First-principles data

* ScTaGa (P4/nmm): optB88-vdW density of electronic states g(E) within roughly 0.4 eV on either side of the Fermi level 0.719 states/eV per atom
* AuAgIn₄ (P4/mmm): r2SCAN meta-GGA lowest Γ-point phonon frequency excluding acoustic modes (imaginary reported as negative) 52.44 cm⁻¹
* CsNaS (P-6m2): SCAN hole effective mass mh* harmonically averaged over directions 0.881 m₀
* TlBiS₂ (thallium bismuth sulfide) (R-3m), at 0.5 gigapascals: r2SCAN meta-GGA cell volume per atom 27.0 Å³ per atom; vs observed: TlBiS2 (R-3m) at ambient pressure: volume = 26.59 Å³/atom (295 K, diffraction)